{"compound": "Co5 Ir3 Si8", "space_group": "Cm", "method": "optB88-vdW", "net moment [μB/atom]": 0.03}
{"compound": "CrNiAs", "space_group": "P-62m", "system": "-1.5% uniaxial strain along [11-20]", "experimental value": "unstrained CrNiAs (P-62m): saturation moment per atom 0.3713 μB (powder, 4.2 K, SQUID magnetometry)", "method": "LDA", "net moment [μB/atom]": 0.40}
{"compound": "NiTeO3", "space_group": "Pnma", "method": "r2SCAN", "net moment [μB/atom]": 0.00}
{"compound": "Cd2 Co1 Mg1 O4", "space_group": "Cm", "system": "-1.5% uniaxial strain along [001]", "method": "HSEsol", "net moment [μB/atom]": 0.00}